DFT results

orthorhombic Ni5Al3 intermetallic (Cmmm, No. 65) / PET-OMat-S (machine-learned potential) / lowest optical-branch frequency at the BZ center (negative for an imaginary mode): 114.2 1/cm
CsRbInBr5 (Pmmm) / SevenNet-l3i5 (machine-learned potential) / formation energy: -1.43 eV per atom
tetragonal ordered LaW2Si0.5Ge1.5C (I4mm, No. 107) / PET-MAD-S 1.6 (machine-learned potential) / volume per atom: 16.7 Å3/atom
rhombohedral ordered Mg0.5Zn0.5Se (R3m, No. 160), +3% isotropic strain within the (0001) plane / DFT-HSE06 / calculated lowest direct band-gap energy E_dir: 2.380 eV
rhombohedral ordered Cd0.4Zn0.6S0.2Te0.8 (R3m, No. 160) / PET-OMAD-S+D3(BJ) (machine-learned potential) / lowest optical-branch frequency at the BZ center (negative for an imaginary mode): 11.11 1/cm
Zr2Al (I4/mcm) / DFT (LDA) / formation energy: -0.34 eV per atom
TiPd2Cd (P4/mmm) / optB86b-vdW / volume per atom: 16.5 Å3/atom
monoclinic lead titanium oxide (PbTiO3) (P21/m, No. 11), -3% isotropic strain within the (100) plane / DFT-r2SCAN / lowest optical-branch frequency at the BZ center (negative for an imaginary mode): 50.46 1/cm / mean clamped-ion dielectric constant: 5.213 / directionally averaged long-wavelength refractive index: 2.283 [experiment: unstrained PbTiO3 (P4mm): electronic permittivity = 6.25; unstrained PbTiO3 (tetragonal, P4mm): refractive index = 2.75 (at 589 nm)]
MnHfBr6 (R-3) / HISS / total magnetic moment per atom: 0.62 μ_B/atom
tetragonal NbRhIr2 intermetallic (P4/mmm, No. 123), at the lattice parameters of NbRhCo2 / DFT-r2SCAN (remark: without LO-TO splitting) / ω_max(Γ): 288 1/cm
orthorhombic Hf2Zn2Sn intermetallic (Cmmm, No. 65) / DFT-PBEsol / lowest optical-branch frequency at the BZ center (negative for an imaginary mode): 81.26 1/cm / e-ph coupling constant: 0.323 / electron mean free path at 300 K: 6.261 nm
triclinic H2SeCl (P1, No. 1) / rVV10 / calculated lowest direct band-gap energy E_dir: 2.530 eV
orthorhombic Ti2V2C3N (Cmmm, No. 65) / DFT-HSE06 / volume per atom: 9.2 Å3/atom
orthorhombic La2Rh4ZnIn5 intermetallic (Cmmm, No. 65) / DFT-r2SCAN / volume per atom: 21.0 Å3/atom
Ir3Co (Pm-3m), on the lattice of Ir3Rh / DFT-HSE06 / density of states N(E) averaged over approximately E_F ± 0.2 eV: 0.668 states/eV per atom / spin polarization near the Fermi level: -16.53 % / largest local magnetic moment (spin contribution): 2.368 Bohr magnetons
tetragonal BaCa2PSb (P4mm, No. 99) / DFT-PBEsol (remark: without LO-TO splitting) / ω_max(Γ): 324 1/cm
Ba4Zn2Sb3P (Cm) / PBE0-1/3 / calculated lowest direct band-gap energy E_dir: 2.106 eV
monoclinic ordered MoSi0.5Ge0.5 (P2/m, No. 10) / PET-OMAD-S (machine-learned potential) / formation energy: 0.01 eV per atom
tetragonal LuGeS (P4/nmm, No. 129) / DFT-PBEsol / incompressibility: 91 GPa
α-PbO2-type GeO2, -0.75% isotropic strain within the (001) plane / DFT-PBEsol / volume per atom: 9.1 Å3/atom [experiment: unstrained GeO2 (P42/mnm): volume = 9.26 Å³/atom (diffraction)]
orthorhombic TiMo2Ga9 intermetallic (Fmmm, No. 69), at the lattice parameters of TiMo2Al9 / DFT (LDA) / density of states N(E) averaged over approximately E_F ± 0.4 eV: 0.430 states/eV per atom
cubic francium sodium gallium fluoride (Fr2NaGaF6) (Fm-3m, No. 225) / DFT-r2SCAN / calculated band gap E_g: 6.58 eV
monoclinic zirconium tin sulfide (ZrSnS4) (P2/m, No. 10) / HSE06+D3(BJ) / volume per atom: 21.7 Å3/atom
tetragonal In2GaP2Sb (I-4m2, No. 119), at p = 0.5 GPa / GW (G₀W₀@HSE06) / calculated lowest direct band-gap energy E_dir: 0.986 eV
rhombohedral LaHBrI (R3m, No. 160), at the lattice parameters of LaFBrI / DFT (LDA) (remark: without LO-TO splitting) / ω_max(Γ): 901 1/cm
orthorhombic TiGeSi (Cmmm, No. 65) / rev-vdW-DF2 / volume per atom: 15.5 Å3/atom
tetragonal strontium zinc oxide (Sr3ZnO4) (I-42m, No. 121) / HSE06+BSE / n at 589 nm including e–h interaction: 2.039
orthorhombic W3S8O (Cmmm, No. 65), at p = 2 GPa / DFT-HSE06 / density of states N(E) averaged over approximately E_F ± 0.4 eV: 0.348 states/eV per atom
Al2Se5 (I4/m) / r²SCAN+D4 / mean clamped-ion dielectric constant: 8.183 / directionally averaged long-wavelength refractive index: 2.861 / birefringence n_∥ − n_⊥ relative to the optic axis: -0.723
tetragonal La6Zn4AlSn intermetallic (I4/mmm, No. 139) / SevenNet-l3i5 (machine-learned potential) / volume per atom: 27.6 Å3/atom
monoclinic ordered Cd0.5Zn0.5SnO2 (Pm, No. 6) / rSCAN / calculated band gap E_g: 0.97 eV
full-Heusler TaFe2Al (Fm-3m), +1.6% biaxial strain in the (110) plane / DFT-HSE06 / calculated lowest direct band-gap energy E_dir: 1.551 eV